According to PBE0, hcp holmium has a unit-cell parameter a of 3.596 Å and a lattice constant c of 5.792 Å. Experiment gives it a = 3.578, c = 5.618 Å (α, hP2, 298 K). At the revTPSS level, hexagonal Na3Sb (P63/mmc) shows a unit-cell parameter a of 5.363 Å and a lattice constant c of 9.536 Å. As measured, Na3Sb (P63/mmc) has a = 5.355, c = 9.496 Å (Na3As type). According to HSE06+D3, spinel LiTi₂O₄ (#227) has a unit-cell parameter a of 8.321 Å. Experimentally, LiTi2O4 (Fd-3m) has a = 8.403 Å (normal spinel, powder x-ray diffraction). At the revTPSS level, KAg2SbS4 (I-42m) shows a unit-cell parameter a of 6.883 Å and a lattice constant c of 8.549 Å. In the lab, it shows a = 6.886, c = 8.438 Å (crystal structure determination).